Calculations on BaCuGe in P63/mmc with r2SCAN yield an electrical resistivity due to phonon scattering at 300 K along the least resistive direction of 22.49 μΩ cm, a maximum-to-minimum directional resistivity ratio of 5.02, a r2SCAN electron-phonon resistivity at 77 K in the Ziman approximation of 5.88 μΩ cm, a phonon-limited (1/ρ)(dρ/dT) at T = 300 K from r2SCAN of 0.349 % per K, an electron transport lifetime τ_tr at 300 K (Drude model, r2SCAN) of 8.2 fs and a r2SCAN plasma frequency of 4.41 eV.

With r2SCAN, we obtain for KLa2CuTeS3 in Cmcm a mass density of 4.36 g/cm³, a decomposition energy (negative if stable) of 35 meV per atom and an E_coh per atom of 4.78 eV per atom.

With an independent-particle absorption spectrum (r2SCAN+rVV10, shifted to HSE06's gap), we obtain for In2Sn17 in P1 a double refraction for 589 nm light of 0.628, an optical constant n at 589 nm of 4.67 and a calculated absorption onset offset E_onset − E_g of 0.16 eV.

With r2SCAN, we obtain for AgI3 in P-6m2 a mass density of 4.18 g/cm³, a decomposition energy (negative if stable) of 107 meV per atom and an E_coh per atom of 1.71 eV per atom.

With r2SCAN, we obtain for beryllium tungstate in I41/amd a magnetic moment of 0.00 μ_B/atom.

Calculations on SnP in I4mm with anisotropic Eliashberg theory in PBEsol yield a T_c (aniso. Eliashberg) of 0.1 K. As measured, SnP (Fm-3m) has a superconducting temperature of 2.8 K.

With r2SCAN, we obtain for Ti2CP in P63/mmc a magnetic moment of 0.00 μ_B/atom.

Calculations on RaPdPtO4 in Pnma (temperature: 300) with Boltzmann equation in r2SCAN yield a Tr(κ_L)/3 at 300 K from DFT (r2SCAN) and the Boltzmann transport equation of 9.03 W m⁻¹ K⁻¹, a minimum over directions of the r2SCAN lattice thermal conductivity (LTC) at 300 K of 3.29 W m⁻¹ K⁻¹, a lattice thermal conductivity anisotropy κ_max/κ_min at 300 K (r2SCAN) of 5.2, a mean relative phonon linewidth at 300 K (r2SCAN) of 0.8 % and a Wigner coherence term as a fraction of the total lattice thermal conductivity at 300 K (r2SCAN, Boltzmann transport) of 3 %.

Calculations on KNa3Al4Si4O16 in I-4 with r2SCAN yield a formation enthalpy of -2.97 eV per atom.

Calculations on SrMg2Cd in Fm-3m (wavelength: 633, thickness: 10) with PBEsol yield a chroma √(a*² + b*²) of 4, a solar absorptance α_s (flat surface) of 35 %, a daylight transmittance at a film thickness of 10 nm of 22 %, a hyperbolic window width ΔE of 0.00 eV and a ΔR between polarizations at 633 nm of 0 points.

Calculations on Li2Pb2Te3 in Pnma with r2SCAN+rVV10 yield a magnetic moment of 0.00 μ_B/atom.

With r2SCAN+rVV10, we obtain for Na2SrSbH in Pmma an average effective mass of the heavier carrier of 0.52 mₑ and a contrast in directionality between electrons and holes of 16.5.

Calculations on ScPdAs in F-43m with r2SCAN+rVV10 yield a mass density of 6.70 g/cm³, a decomposition energy (negative if stable) of 89 meV per atom and an E_coh per atom of 5.05 eV per atom.

Calculations on Sc2H2S in P-3m1 with r2SCAN yield a resistivity ρ at 300 K of 14.7 μΩ cm.

With r2SCAN, we obtain for ZnPd(CN)4 in P42/mcm an average volume per atom of 19.4 A^3/atom.

Calculations on TlAuS2 in I-42d with r2SCAN+rVV10 yield a formation enthalpy of -0.04 eV per atom.

With HSE06, we obtain for SrSc2ZrS6 in P-31m a calculated VBM–CBM gap of 2.23 eV.

With r2SCAN, we obtain for Nb2BeB2 in Cmcm a hyperbolic window width ΔE of 0.00 eV, a chroma √(a*² + b*²) of 2, a CIELAB L* of 75, an a* of 2, a CIELAB b* of 1 and a smallest principal plasma frequency ħω_p of 3.49 eV.

Calculations on BaRhH in P4/mmm with r2SCAN+rVV10 yield an ω_p (maximum over directions) of 1.35 eV and a ħω_p,max − ħω_p,min of 0.61 eV.

Calculations on Cs2CdTiSe4 in Imm2 with r2SCAN with independent particles and HSE06's gap, at 589 nm yield a birefringence at 589 nm (if below the direct band gap) of 0.126 and a sub-direct-gap refractive index n(589 nm) of 2.25.

Calculations on La2Cu2In in P4/mbm with r2SCAN yield a formation enthalpy of -0.37 eV per atom.

With r2SCAN, we obtain for Li2Mg2Ga5Al in R3m a hyperbolic window width ΔE of 0.00 eV, a chroma √(a*² + b*²) of 4, a CIELAB L* of 85, an a* of -2, a CIELAB b* of -4 and a smallest principal plasma frequency ħω_p of 3.19 eV.

With a fit to the RPA's screening (on r2SCAN's bands), we obtain for zinc-blende ZnSe in F-43m an inverse screening radius of 1.23 Å⁻¹.

Calculations on V3CAs in Cmcm (compare: mixture) with PBEsol yield a band gap calculated with the PBEsol functional of 0.00 eV.